Computed values

Sn3S13 in Cm, #8 by the RPA on formation and cohesion (on PBEsol's orbitals) (remark: from white Sn) -> RPA energy of formation ΔE_f -0.25 eV atom⁻¹
CsCdBr3 in Pm-3m, #221 by DFT-PBE -> mass density 4.55 g/cc, E_hull (compound itself excluded from the hull) 33 meV per atom, atomisation energy per atom 2.37 eV atom⁻¹ [lab value: CsCdBr3 (hexagonal, P63/mmc): density 4.77 g/cm³]
Fe2O3 in Cc by r²SCAN+U -> V/N 10.7 A^3/atom [lab value: Fe2O3 (R-3c): volume 10.04 Å³/atom (diffraction)]
CrReO5 in C2/c, #15 by r²SCAN+rVV10 -> formation energy per atom -1.79 eV atom⁻¹
ReBe2 in Fd-3m, #227 by DFT-r2SCAN -> formation energy per atom -0.40 eV atom⁻¹
TaRh in P4/mmm by DFT-PBE -> formation energy per atom -0.48 eV atom⁻¹
CePt2B in P6_222, #180 by DFT-r2SCAN -> shear modulus μ 36 GPa, E 101 GPa
Nb5Sb4 in I4/m by DFT-PBE -> bulk modulus B 97 GPa